crystal, space group, system, functional, remark, result, lab value
Ga2 Ge3 In1 La3 Y3, C2, (001)-plane biaxial strain: +1.5%, DFT (r2SCAN), -, a-axis length 9.556 angstrom; lattice parameter b 11.46 angstrom; unit-cell edge length c 6.084 angstrom; crystallographic density Dx 5.958 g/cc; average nearest-neighbor distance 2.905 angstrom; shortest Ge–neighbor distance in the first coordination shell 2.665 angstrom, -
As1 Cl2 F2 Rb1, C2, -, DFT (PBEsol), doubtful, a-axis length 8.330 angstrom; mean F NN distance 1.755 angstrom, -
Cd1 Ga1 In1 Se2 Te2, C2, -2.4% uniaxial deformation along [001], DFT (r2SCAN), -, a-axis length 8.506 angstrom; lattice parameter b 11.61 angstrom; unit-cell edge length c 6.010 angstrom; crystallographic density Dx 5.391 g/cc; average nearest-neighbor distance 2.549 angstrom; shortest In–neighbor distance in the first coordination shell 2.620 angstrom, -
V2 W1, P-3m1, -, DFT (r2SCAN), -, a-axis length 4.259 angstrom; unit-cell edge length c 2.700 angstrom; crystallographic density Dx 11.19 g/cc; average nearest-neighbor distance 2.611 angstrom; average distance from V to its 14 nearest neighbors 2.813 angstrom, -
In2 O6 Sn1 Zn1, R3, -, DFT (r2SCAN), -, a-axis length 5.398 angstrom; unit-cell edge length c 14.33 angstrom; crystallographic density Dx 7.023 g/cc; average nearest-neighbor distance 2.052 angstrom; shortest Zn–neighbor distance in the first coordination shell 2.031 angstrom; largest Zn–ligand distance in the first coordination shell 2.031 angstrom, -
Ge1 S1 Se1, I212121, -, DFT (r2SCAN), -, a-axis length 5.719 angstrom; lattice parameter b 5.930 angstrom; unit-cell edge length c 9.286 angstrom; crystallographic density Dx 3.873 g/cc; average nearest-neighbor distance 2.280 angstrom, Ge1 S1 Se1 (β): density = 3.6 g/cm³ (phase obtained by shock compression)
C40 CrSi2, P6222, -, DFT (r2SCAN), -, a-axis length 4.365 angstrom; unit-cell edge length c 6.314 angstrom; crystallographic density Dx 5.171 g/cc; average nearest-neighbor distance 2.452 angstrom, "a = 4.42, c = 6.35 Å (C40), density = 5 g/cm³ (C40, pycnometry)"
Ga1 Ge1 V4, P4/mmm, (001)-plane biaxial strain: -1%, DFT (r2SCAN), -, a-axis length 3.121 angstrom; unit-cell edge length c 8.258 angstrom; crystallographic density Dx 7.144 g/cc; average nearest-neighbor distance 2.565 angstrom; shortest V–neighbor distance in the first coordination shell 2.527 angstrom; largest V–ligand distance in the first coordination shell 3.121 angstrom, -
ordered In0.5Ga0.5S, Pmn21, -, DFT (PBEsol), -, a-axis length 3.784 angstrom; lattice parameter b 10.18 angstrom; crystallographic density Dx 4.876 g/cc; average nearest-neighbor distance 2.422 angstrom, -
Ge1 O8 Si1 Zr2, I-4, -, DFT (r2SCAN), -, a-axis length 4.807 angstrom; unit-cell edge length c 10.57 angstrom; crystallographic density Dx 5.592 g/cc; average nearest-neighbor distance 1.782 angstrom, -
Ta2AlC MAX phase, P63/mmc, -3% biaxial strain in the (11-20) plane, DFT (r2SCAN), -, a-axis length 3.025 angstrom; unit-cell edge length c 13.51 angstrom; crystallographic density Dx 12.11 g/cc; average nearest-neighbor distance 2.297 angstrom; shortest C–neighbor distance in the first coordination shell 2.138 angstrom; largest C–ligand distance in the first coordination shell 2.174 angstrom, "unstrained Ta2AlC (P63/mmc): a = 3.08 Å (powder, X-ray diffraction), density = 11.82 g/cm³ (theoretical density from lattice parameters)"
Sb4 Se3, R-3m, -2% uniaxial deformation along [1-100], r2SCAN+D3(BJ), -, a-axis length 4.059 angstrom; unit-cell edge length c 41.14 angstrom; crystallographic density Dx 6.070 g/cc; average nearest-neighbor distance 2.833 angstrom; shortest Se–neighbor distance in the first coordination shell 2.790 angstrom; largest Se–ligand distance in the first coordination shell 2.990 angstrom, -
K1 Rh1 Se2, R-3m, -, hybrid DFT (HSE06), -, a-axis length 3.831 angstrom; unit-cell edge length c 21.48 angstrom; crystallographic density Dx 5.475 g/cc; average nearest-neighbor distance 2.700 angstrom; average distance from Se to its 3 nearest neighbors 2.519 angstrom, -
Au2CdSnS3Te, Cm, -, DFT (r2SCAN), -, a-axis length 8.621 angstrom; lattice parameter b 8.225 angstrom; unit-cell edge length c 7.355 angstrom; crystallographic density Dx 6.623 g/cc; average nearest-neighbor distance 2.442 angstrom; angle between the a and c axes of the conventional cell 125.3 degrees, -
S2 Se2 Sn5 Te1, R3m, -, DFT (r2SCAN), -, a-axis length 4.230 angstrom; unit-cell edge length c 53.62 angstrom; crystallographic density Dx 5.655 g/cc; average nearest-neighbor distance 2.869 angstrom; shortest Sn–neighbor distance in the first coordination shell 2.790 angstrom; largest Sn–ligand distance in the first coordination shell 3.322 angstrom, -
Ca2Si, Fm-3m, -, DFT (r2SCAN), -, a-axis length 7.168 angstrom; crystallographic density Dx 1.952 g/cc; average nearest-neighbor distance 3.104 angstrom; shortest Ca–neighbor distance in the first coordination shell 3.104 angstrom; largest Ca–ligand distance in the first coordination shell 3.104 angstrom, "Ca2Si (PbCl2 type, Pnma): density = 2.17 g/cm³"
Co1 Mg2 Zn3, R-3m, -, DFT (r2SCAN), -, a-axis length 5.022 angstrom; unit-cell edge length c 12.22 angstrom; crystallographic density Dx 5.667 g/cc; average nearest-neighbor distance 2.624 angstrom; average distance from Zn to its 6 nearest neighbors 2.507 angstrom, -
C5 Si2 Ti1 W2, R3m, +1% uniaxial deformation along [0001], DFT (r2SCAN), -, a-axis length 3.142 angstrom; unit-cell edge length c 41.91 angstrom; crystallographic density Dx 7.394 g/cc; average nearest-neighbor distance 1.950 angstrom; shortest Ti–neighbor distance in the first coordination shell 1.984 angstrom; largest Ti–ligand distance in the first coordination shell 2.147 angstrom, -
ordered Ge0.25Si0.75, P-6m2, (0001)-plane biaxial strain: -1%, DFT (r2SCAN), -, a-axis length 3.827 angstrom; unit-cell edge length c 12.82 angstrom; crystallographic density Dx 3.204 g/cc; average nearest-neighbor distance 2.354 angstrom; shortest Si–neighbor distance in the first coordination shell 2.347 angstrom; largest Si–ligand distance in the first coordination shell 2.409 angstrom, -
Ga2 Hf1 La1, Cmmm, -, DFT (r2SCAN), -, a-axis length 5.082 angstrom; lattice parameter b 5.090 angstrom; unit-cell edge length c 6.826 angstrom; crystallographic density Dx 8.592 g/cc; average nearest-neighbor distance 2.888 angstrom; average distance from Hf to its 8 nearest neighbors 2.879 angstrom, -
As1 Ge1 P1 Zn1, Cm, -, DFT (r2SCAN), -, a-axis length 6.800 angstrom; lattice parameter b 3.928 angstrom; unit-cell edge length c 6.796 angstrom; crystallographic density Dx 4.733 g/cc; average nearest-neighbor distance 2.342 angstrom; average distance from As to its 4 nearest neighbors 2.522 angstrom, -
Ag4 In1, I4/m, -, DFT (r2SCAN), -, a-axis length 6.581 angstrom; unit-cell edge length c 4.188 angstrom; crystallographic density Dx 10.00 g/cc; average nearest-neighbor distance 2.918 angstrom; average distance from Ag to its 12 nearest neighbors 2.948 angstrom, -
K2TeS3, Cc, -, DFT (PBEsol), -, a-axis length 7.487 angstrom; lattice parameter b 13.08 angstrom; unit-cell edge length c 7.715 angstrom; crystallographic density Dx 2.780 g/cc; average nearest-neighbor distance 2.630 angstrom; angle between the a and c axes of the conventional cell 107.2 degrees, -
OsAsSb, Pmn21, -, DFT (r2SCAN), -, a-axis length 3.147 angstrom; lattice parameter b 5.694 angstrom; unit-cell edge length c 6.469 angstrom; crystallographic density Dx 11.08 g/cc; average nearest-neighbor distance 2.530 angstrom, -
Fe1 Pd5, P-62m, -, DFT (r2SCAN), doubtful: two programs disagree under PBEsol, a-axis length 4.757 angstrom; average nearest-neighbor distance 2.725 angstrom, -
NbS2, Cm, -, r2SCAN+D3(BJ), -, a-axis length 5.771 angstrom; lattice parameter b 3.332 angstrom; unit-cell edge length c 6.366 angstrom; crystallographic density Dx 4.470 g/cc; average nearest-neighbor distance 2.472 angstrom; average distance from Nb to its 6 nearest neighbors 2.472 angstrom, "NbS2 (rhombohedral, R3m): density = 4.4 g/cm³ (298 K)"
ordered Ge0.75Si0.25, P-4m2, -, DFT (r2SCAN), -, a-axis length 3.966 angstrom; unit-cell edge length c 5.608 angstrom; crystallographic density Dx 4.630 g/cc; average nearest-neighbor distance 2.419 angstrom, -
Al6 As5 Sb1, C222, -, DFT (r2SCAN), -, a-axis length 5.763 angstrom; lattice parameter b 17.27 angstrom; unit-cell edge length c 5.763 angstrom; crystallographic density Dx 3.812 g/cc; average nearest-neighbor distance 2.479 angstrom; shortest As–neighbor distance in the first coordination shell 2.463 angstrom, -
Br1 Cl1 Ge1, C2/m, 2 GPa, r2SCAN+rVV10, -, a-axis length 11.59 angstrom; lattice parameter b 3.837 angstrom; unit-cell edge length c 7.104 angstrom; crystallographic density Dx 4.018 g/cc; average nearest-neighbor distance 2.491 angstrom; shortest Br–neighbor distance in the first coordination shell 2.681 angstrom, -
Ag1 F2 Na1, P21/m, -, DFT (r2SCAN), -, a-axis length 4.680 angstrom; lattice parameter b 3.260 angstrom; unit-cell edge length c 7.010 angstrom; crystallographic density Dx 5.263 g/cc; average nearest-neighbor distance 2.289 angstrom; angle between the a and c axes of the conventional cell 95.01 degrees, -
Au2 Cu3, I4/mmm, -, DFT (r2SCAN), -, a-axis length 3.078 angstrom; unit-cell edge length c 14.68 angstrom; crystallographic density Dx 13.96 g/cc; average nearest-neighbor distance 2.595 angstrom; shortest Cu–neighbor distance in the first coordination shell 2.499 angstrom; largest Cu–ligand distance in the first coordination shell 3.078 angstrom, -
As1 Si1 Te2 Zr2, P-4m2, -, r2SCAN+D3(BJ), -, a-axis length 3.728 angstrom; unit-cell edge length c 9.953 angstrom; crystallographic density Dx 6.492 g/cc; average nearest-neighbor distance 2.798 angstrom; shortest Zr–neighbor distance in the first coordination shell 2.787 angstrom; largest Zr–ligand distance in the first coordination shell 2.970 angstrom, -